1. Co5Ru (Cm): r2SCAN volume per atom 11.3 Å³/atom
2. K2Zr(C2O4)3·2H2O (C2/c): r2SCAN+rVV10 volume per atom 12.7 Å³/atom
3. Ag4BiCa (F-43m): r2SCAN volume per atom 21.5 Å³/atom
4. B4NbY (P6/mmm): r2SCAN volume per atom 10.4 Å³/atom
5. SrAuSb (I41md): r2SCAN+rVV10 volume per atom 28.3 Å³/atom; vs expt.: SrAuSb (P63/mmc): volume = 27.40 Å³/atom (diffraction)
6. GeMg4Sn (P4/mmm): r2SCAN volume per atom 23.6 Å³/atom
7. AuSbF6 (P-1): r2SCAN volume per atom 16.4 Å³/atom
8. Br6Na2NpTl (R3): r2SCAN+rVV10 volume per atom 33.2 Å³/atom